Formula	Space group	System	Theory	Remark	Result	observed
MoS6Se2W3	No. 8	-	MACE-MPA-0+D3(BJ) (machine-learned potential)	-	formation energy -0.87 eV per atom	-
wurtzite SZn	No. 186	(10-10) surface, 6.6 Å thin film	r2SCAN meta-GGA	-	mean distance to the nearest neighbour 2.250 Å; distance between the film's outermost nuclei 4.739 Å; shortest distance between two atoms 2.211 Å	-
beta-Nb2N	P-31m	-	DFT (PBEsol)	-	lattice constant a 5.260 Å; lattice constant c 4.948 Å	a = 5.267, c = 4.987 Å
ordered Hf0.5Ti0.5O2	No. 7	neutral O monovacancy (next to 2 Hf and 2 Ti), 24-atom supercell, referenced to the pure elements	TPSS	doubtful: it includes the strain energy of another functional's geometry	formation energy 5.54 eV	-